Formula  Symmetry  System  Functional  Computed bandgap [eV]  observed
tetragonal MnTa<sub>2</sub>  I4/mmm  -  HSE06 hybrid DFT  0.00  -
Bi2SiO5  Cmc21  -1.5% biaxial strain in the (100) plane  MVS  3.72  -
trigonal WAl<sub>2</sub>O<sub>6</sub>  P-31m  (0001)-plane biaxial strain: -3.6%, cell clamped out of plane  DFT-LDA  2.51  -
As4S3O  P1  -3% biaxial strain in the (001) plane  N12-SX  1.44  -
orthorhombic ordered AlP<sub>0.6</sub>As<sub>0.4</sub>  Imm2  at 2 GPa  GW (G₀W₀@r2SCAN)  2.08  -
hexagonal AgYO<sub>2</sub>  P6<sub>3</sub>/mmc  at 4 GPa  SOGGA11-X  6.00  -
AgZnPO4  I-4  +0.8% biaxial strain in the (001) plane  HSE06 hybrid DFT  3.80  -
orthorhombic Zr<sub>3</sub>Ta  Pmm2  -  HSE06 hybrid DFT  0.00  -
cubic antiperovskite Mg<sub>3</sub>NSb  -  constrained to the Mg<sub>3</sub>NBi lattice  HSE06 hybrid DFT  1.30  Mg3NSb (Pm-3m): smallest direct gap 1.3 eV (film, 295 K, optical absorption onset)
Ag2In2SeSTe2  P1  -  DD-r2SCANH  1.22  -
trigonal Ca<sub>3</sub>STe<sub>2</sub>  P-3m1  -  r2SCAN meta-GGA  1.82  -
monoclinic WZrGe<sub>2</sub>Si<sub>2</sub>  C2/m  -  AM05  0.00  -
As2OSeS  P1  -1.6% biaxial strain in the (010) plane  DFT-LDA  0.61  -
Ca2Fe4B4ON  Cmmm  -  HSE06 hybrid DFT  0.00  -
cubic barium disilicide  P4<sub>3</sub>32  -  TASK  0.45  BaSi2 (orthorhombic BaSi2 type, Pnma): band gap 1.3 eV (300 K, indirect)
trigonal Zr<sub>2</sub>VS<sub>3</sub>Se<sub>3</sub>  P3m1  -  HSE06 hybrid DFT  0.00  -